Task: estimate the PET-OMat-S (machine-learned potential) result for TiSiO4 (P-6m2) (+1% uniaxial strain along [11-20]).
Answer: cell volume per atom 21.0 Å³ per atom

Task: estimate the DFT-PBE result for PtNi3Si4 (Pm, no. 6) (-0.5% biaxial strain in the (100) plane).
Answer: cell volume per atom 13.0 Å³ per atom

Q: What does DFT-PBE give for CdSnSb2 (R3m, no. 160)?
A: The cell volume per atom is 37.0 Å³ per atom.

Q: What does PET-OMat-S (machine-learned potential) give for D022 NbPd3 (I4/mmm, no. 139) (+2.4% biaxial strain in the (100) plane)?
A: The cell volume per atom is 15.9 Å³ per atom.
In experiments on unstrained NbPd3 (I4/mmm), the volume is 14.90 Å³/atom (diffraction).

Q: What does PBE+D3(BJ) give for CuSnO2 (P4mm, no. 99) (+1.5% uniaxial strain along [100])?
A: The cell volume per atom is 15.0 Å³ per atom.

Q: What does DFT-PBE give for TiCoGe (P-62m, no. 189) (+1.5% biaxial strain in the (0001) plane)?
A: The cell volume per atom is 13.9 Å³ per atom.

Q: What does DFT-PBE give for AuAlSb4O12 (P2/m, no. 10)?
A: The cell volume per atom is 12.4 Å³ per atom.

Q: What does PBE+D3 give for Ga3AsSb2 (P3m1, no. 156) (+1% biaxial strain in the (0001) plane)?
A: The cell volume per atom is 28.1 Å³ per atom.